Computed values

Crystal	Space group	experiment	Method	Result
cubic Eu3Fe5O12 (EuIG)	Ia-3d	bulk modulus = 155 GPa (garnet, single crystal, 298 K, from single-crystal stiffnesses)	PBE0	bulk elastic modulus 161 GPa
monoclinic Bi2Hg3S2Cl8	C2/m	volume = 26.40 Å³/atom (293 K, diffraction)	vdW-DF3-opt2	atomic volume 26.7 Å^3/atom
TeI4	I41/amd	a = 16.12, c = 11.2 Å (tetragonal, X-ray diffraction)	PBE+D3	a-axis lattice constant 16.788 Å; c 11.678 Å
NaCl-type lithium bromide	-	electronic permittivity = 3.2 (from n squared)	RPBE	clamped-ion dielectric permittivity ε(∞) 3.25